Computed values

Ga<sub>3</sub>PtCd<sub>3</sub>Ge<sub>2</sub> in P-62m, at 9 gigapascals by HSEsol (remark: doubtful) => density of states within about 0.2 eV of the Fermi level 0.245 states/eV per atom
alpha-GaAgO<sub>2</sub> by r2SCAN meta-GGA => bulk modulus 160 GPa [measured: bulk modulus 172 GPa (delafossite, powder, high-pressure X-ray diffraction)]
SnGe<sub>3</sub>Pb<sub>10</sub> in R3m by BLYP => theoretical band gap 0.00 eV
A15 PtCr<sub>3</sub> in Pm-3n, +0.75% isotropic strain within the (111) plane by rSCAN => density of states within about 0.2 eV of the Fermi level 1.427 states/eV per atom
MgGe<sub>6</sub> in Cmcm, using the NaGe<sub>6</sub> cell parameters by r2SCAN meta-GGA => mean distance to the nearest neighbour 2.592 Å, mean distance from the Mg site to its 14 nearest neighbours 3.442 Å
Cu<sub>7</sub>Al<sub>3</sub> in Cm, using the Ni<sub>3</sub>Cu<sub>7</sub> cell parameters by DFT-LDA => theoretical band gap 0.00 eV
PtPdSi<sub>2</sub> in P4mm, ε_[100] = +1%, uniaxial by HSE03 => volume 14.3 Å³ per atom
Zr4V4SiGe3 in Pm by r2SCAN+SOC => density of states within about 0.4 eV of the Fermi level 0.635 states/eV per atom
PdMnZr<sub>4</sub>P<sub>2</sub> in Pm by PET-OMat-S (machine-learned potential) => lowest optical phonon at the zone centre (negative if imaginary) 101.0 cm⁻¹
MnBeTe<sub>2</sub> in I-42d by r2SCAN meta-GGA => formation energy -0.51 eV per atom
Ta4IrCu3 in Pmmm by SevenNet-0 (machine-learned potential) => volume 15.3 Å³ per atom
NiCo<sub>2</sub>Fe in P4/mmm, using the WCo<sub>2</sub>Ni cell parameters by DFT (PBEsol) => mean distance to the nearest neighbour 2.501 Å, mean distance from the Fe site to its 12 nearest neighbours 2.519 Å
Al<sub>3</sub>B<sub>2</sub>Sb<sub>5</sub> in I-4m2 by HSE06 hybrid DFT => theoretical band gap 0.74 eV
Sc7Ni2Te2 in Imm2, +1.5% uniaxial strain along [100] by r2SCAN+rVV10 => density of states within about 0.4 eV of the Fermi level 0.846 states/eV per atom, energy relative to the unstrained cell 1.512 meV/atom, uniaxial stress, positive in tension 1.433 GPa
BiAu<sub>3</sub> in I4/mmm by DFT (PBEsol) => volume 19.7 Å³ per atom
Co<sub>2</sub>AgNaO<sub>3</sub> in C2/c by r2SCAN meta-GGA => largest spin moment on one atom 2.500 μB
Co<sub>3</sub>Ta<sub>4</sub> in P6/mmm by HSE06 hybrid DFT (remark: doubtful: it includes the strain energy of another functional's geometry) => formation energy 0.11 eV per atom
C<sub>8</sub>H<sub>6</sub>N<sub>2</sub>O<sub>2</sub>S<sub>4</sub> in P-1 by HSE06+D3 => volume 12.8 Å³ per atom [measured: volume 12.81 Å³/atom (298 K, diffraction)]
C<sub>5</sub>H<sub>9</sub>NO<sub>6</sub>S in P-1, ε_[001] = -1.5%, uniaxial by r2SCAN+D3(BJ) (remark: doubtful) => hole mass (harmonic mean over directions) 4.503 m_e
Zn<sub>3</sub>CoMg<sub>2</sub> in R-3m by HISS => density of states within about 0.2 eV of the Fermi level 0.413 states/eV per atom
wolframite WNiO<sub>4</sub>, ε_[010] = +4.5%, uniaxial by SCAN => largest spin moment on one atom 1.713 μB [measured: unstrained WNiO4 (P2/c): ordered moment 2.25 μB (single crystal, for Ni, single-crystal neutron diffraction)]
AlFeSi<sub>2</sub> in Cmcm by DFT (PBEsol) => theoretical band gap 0.00 eV
Pb4HgS4Te in I4/m by MACE-MPA-0 (machine-learned potential) => lowest optical phonon at the zone centre (negative if imaginary) 14.68 cm⁻¹
NbTaLa<sub>2</sub>O<sub>8</sub> in C2 by HSE06 hybrid DFT => formation energy -3.37 eV per atom